DFT results

Crystal & Space group & System & Functional & Calculated band gap [eV] & measured \\
\hline
wurtzite ZnS & P63mc & started as wurtzite & DFT-PBE & 2.07 & band gap = 3.91 eV (2H, 2 K, gap at Gamma) \\
CdSrO2 & No. 123 & in the unit cell of SrCaO2 & DFT (r2SCAN) & 0.51 & - \\
C40 CrSi$_2$ & P6$_2$22 & - & hybrid DFT (HSE06) & 1.31 & band gap = 0.3 eV (300 K) \\
ZnMg$_5$O$_6$ & P4/mmm & - & PBE+U+D3(BJ) & 3.24 & - \\
GeTiO$_4$ & P312 & - & LAK & 4.64 & - \\
Ni$_9$CoFe$_2$ & Cmmm & - & DFT (LDA) & 0.00 & - \\
In$_2$Sc$_2$YN$_5$ & P$\bar{1}$ & - & PBE0+D3(BJ)-ATM & 3.30 & - \\
SnGe3Se4 & Cm & - & BLYP & 0.19 & - \\
AlGa$_2$N$_3$ & Cm & (100) in-plane biaxial strain of -3% & HSE06@PBE & 3.83 & AlGa2N3 (alloy, P63mc): band gap = 4.09 eV (film, photoluminescence peak) \\
Nb2SSe3 & P3m1 & - & hybrid DFT (HSE06) & 0.00 & - \\
CrCa$_2$O$_4$ & I4/mmm & (001) in-plane biaxial strain of -1.5% & DFT-PBE & 0.00 & - \\
Mo$_2$WZrN$_4$ & P$\bar{3}$m1 & (0001) in-plane biaxial strain of +2.4% & PW91 & 0.00 & - \\
InCaAs & P6$_3$/mmc & constrained to the CaAgAs lattice & DFT (LDA) & 0.00 & - \\
AlCuNiIr & P4mm & - & LAK & 0.00 & - \\
Zn$_5$Ni$_5$CdCa & P3m1 & - & DFT-PBEsol & 0.00 & - \\
Ge3Si & R3m & -2.4% biaxial strain in the (11-20) plane & DFT-PBE & 0.16 & - \\